First-principles data

DFT-r2SCAN gives SrScCl5 [P2_1/c] a formation energy of -2.6 eV/atom. r2SCANh gives NaBaPdH3 [P6_3/mmc] a formation energy of -0.5 eV/atom. DFT-PBE gives CrMoCl6 [Fdd2] a formation energy of -1.0 eV/atom. DFT-HSE06 gives sodium tantalum oxide (NaTaO3) [Cmcm] a formation energy of -2.6 eV/atom. When NaTaO3 (orthorhombic perovskite, Pnma) is measured, the formation enthalpy is -1378 kJ/mol, or -2.856 eV/atom (powder, 298 K, oxide melt solution calorimetry with thermochemical cycle).